Simulation summary

Nb2C (P-3m1), -0.5% biaxial strain in the (0001) plane by PBE => density of states within about 0.2 eV of the Fermi level 0.471 states/eV per atom, energy relative to the unstrained cell 0.993 meV/atom, mean in-plane stress, positive in tension -2.390 GPa
trigonal MgO<sub>3</sub>Zn<sub>2</sub> (P3m1) by PW91 => computed band gap 1.3 eV [expt.: MgO3Zn2 (alloy, P63mc): band gap 3.99 eV (film, optical transmission)]